First-principles data

[HSE06@PBE] ordered Sn0.5Ge0.5Se0.5Te0.5, 2D form, +1.6% in-plane uniaxial strain perpendicular to the shortest lattice vector, other dimensions fixed (remark: doubtful: the step to a band edge, which was taken from another method's bands, may not hold here): ionization potential = 4.02 eV
[DFT (PBE)] Fe3Si [Fm-3m]: cell volume per atom = 11.0 Å³ per atom; vs expt.: volume = 11.24 Å³/atom (diffraction)
[GFN1-xTB (tight binding)] ordered Si0.5Sn0.5 [R3m, no. 160]: cell volume per atom = 27.5 Å³ per atom
[r2SCAN meta-GGA] Ba2ZrRuO6 [P4/mmm, no. 123] (remark: doubtful: it includes the strain energy of another functional's geometry): formation enthalpy = -2.84 eV atom⁻¹
[rev-vdW-DF2] Ag2CuIn [P3m1, no. 156], +4.5% [11-20]/[0001] shear strain: electronic density of states near the Fermi level (within about 0.2 eV) = 0.292 states/eV per atom, avg. Fermi velocity vF = 10.26 10⁵ m/s, E(ε) − E(0) = 3.215 meV/atom, τ_shear = 1.208 GPa
[DFT (PBEsol)] rock salt ScSb: electronic density of states near the Fermi level (within about 0.2 eV) = 0.184 states/eV per atom, avg. Fermi velocity vF = 6.847 10⁵ m/s, Drude plasma energy ħω_p averaged over directions = 3.065 eV, direction-averaged ρλ = 36.72 10⁻¹⁶ Ω m²
[DFT-LDA] MgN2 [I4/mmm] (remark: without LO-TO splitting): maximum zone-center phonon frequency (no LO-TO splitting) = 1497 cm-1
[DFT (PBE)] InSe, 2D form: calculated smallest valence-to-conduction band gap at the same k-point = 1.470 eV